Calculated properties

Task: estimate the a learned potential, harmonic, on a structure that the potential relaxed and DFT didn't result for calcium pyrovanadate in No. 46.
Answer: MLIP-predicted lowest ω_opt(Γ) (< 0 if imaginary) 57 1/cm, maximum phonon frequency at Γ from a machine-learned interatomic potential (no NAC) 917 1/cm, lowest phonon frequency at cell-doubling wavevectors from a machine-learning potential (negative if imaginary) 25 1/cm, imaginary soft-mode frequency from an ML potential (most negative value, 0 if none) 0 1/cm, highest phonon frequency from a machine-learned interatomic potential 931 1/cm and mean phonon frequency ⟨ω⟩ (MLIP) 380 1/cm

Task: estimate the a learned potential, harmonic, on a structure that the potential relaxed and DFT didn't result for Sc9Ta3Mo8Ge4Si12 in Pm (element: Ge).
Answer: MLIP-predicted lowest ω_opt(Γ) (< 0 if imaginary) 77 1/cm, maximum phonon frequency at Γ from a machine-learned interatomic potential (no NAC) 423 1/cm, lowest phonon frequency at cell-doubling wavevectors from a machine-learning potential (negative if imaginary) 46 1/cm, imaginary soft-mode frequency from an ML potential (most negative value, 0 if none) 0 1/cm, highest phonon frequency from a machine-learned interatomic potential 425 1/cm and mean phonon frequency ⟨ω⟩ (MLIP) 247 1/cm

Task: estimate the a learned potential, harmonic, on a structure that the potential relaxed and DFT didn't result for Sc3Pt8In19 in No. 194 (element: Sc).
Answer: MLIP-predicted lowest ω_opt(Γ) (< 0 if imaginary) 30 1/cm, maximum phonon frequency at Γ from a machine-learned interatomic potential (no NAC) 214 1/cm, lowest phonon frequency at cell-doubling wavevectors from a machine-learning potential (negative if imaginary) 17 1/cm, imaginary soft-mode frequency from an ML potential (most negative value, 0 if none) 0 1/cm, highest phonon frequency from a machine-learned interatomic potential 214 1/cm and mean phonon frequency ⟨ω⟩ (MLIP) 117 1/cm

Experiment gives AlN (F-43m) a highest zone-centre phonon of 646 cm⁻¹ (film, infrared spectroscopic ellipsometry).
Q: What does a learned potential, harmonic, on a structure that the potential relaxed and DFT didn't give for aluminum nitride in No. 55?
A: The MLIP-predicted lowest ω_opt(Γ) (< 0 if imaginary) is 90 1/cm, the maximum phonon frequency at Γ from a machine-learned interatomic potential (no NAC) is 935 1/cm, the lowest phonon frequency at cell-doubling wavevectors from a machine-learning potential (negative if imaginary) is 47 1/cm, the imaginary soft-mode frequency from an ML potential (most negative value, 0 if none) is 0 1/cm, the highest phonon frequency from a machine-learned interatomic potential is 984 1/cm and the mean phonon frequency ⟨ω⟩ (MLIP) is 536 1/cm.

As measured, MgTi2O5 (alloy, Cmcm) has a highest zone-centre phonon of 784.4 cm⁻¹ (Raman).
Q: What does a learned potential, harmonic, on a structure that the potential relaxed and DFT didn't give for magnesium dititanate in No. 9?
A: The MLIP-predicted lowest ω_opt(Γ) (< 0 if imaginary) is 126 1/cm, the maximum phonon frequency at Γ from a machine-learned interatomic potential (no NAC) is 807 1/cm, the lowest phonon frequency at cell-doubling wavevectors from a machine-learning potential (negative if imaginary) is 85 1/cm, the imaginary soft-mode frequency from an ML potential (most negative value, 0 if none) is 0 1/cm, the highest phonon frequency from a machine-learned interatomic potential is 948 1/cm and the mean phonon frequency ⟨ω⟩ (MLIP) is 409 1/cm.

Q: What does a learned potential, harmonic, on a structure that the potential relaxed and DFT didn't give for LiSrAsO4 in P63?
A: The MLIP-predicted lowest ω_opt(Γ) (< 0 if imaginary) is 65 1/cm, the maximum phonon frequency at Γ from a machine-learned interatomic potential (no NAC) is 937 1/cm, the lowest phonon frequency at cell-doubling wavevectors from a machine-learning potential (negative if imaginary) is 49 1/cm, the imaginary soft-mode frequency from an ML potential (most negative value, 0 if none) is 0 1/cm, the highest phonon frequency from a machine-learned interatomic potential is 937 1/cm and the mean phonon frequency ⟨ω⟩ (MLIP) is 385 1/cm.

Task: estimate the a learned potential, harmonic, on a structure that the potential relaxed and DFT didn't result for Pb7Sb2F20 in No. 12.
Answer: MLIP-predicted lowest ω_opt(Γ) (< 0 if imaginary) -18 1/cm, maximum phonon frequency at Γ from a machine-learned interatomic potential (no NAC) 574 1/cm, lowest phonon frequency at cell-doubling wavevectors from a machine-learning potential (negative if imaginary) -46 1/cm, imaginary soft-mode frequency from an ML potential (most negative value, 0 if none) -46 1/cm and highest phonon frequency from a machine-learned interatomic potential 608 1/cm

Q: What does a learned potential, harmonic, on a structure that the potential relaxed and DFT didn't give for Y6BeI12 in No. 148?
A: The MLIP-predicted lowest ω_opt(Γ) (< 0 if imaginary) is 37 1/cm, the maximum phonon frequency at Γ from a machine-learned interatomic potential (no NAC) is 477 1/cm, the lowest phonon frequency at cell-doubling wavevectors from a machine-learning potential (negative if imaginary) is 24 1/cm, the imaginary soft-mode frequency from an ML potential (most negative value, 0 if none) is 0 1/cm, the highest phonon frequency from a machine-learned interatomic potential is 490 1/cm and the mean phonon frequency ⟨ω⟩ (MLIP) is 115 1/cm.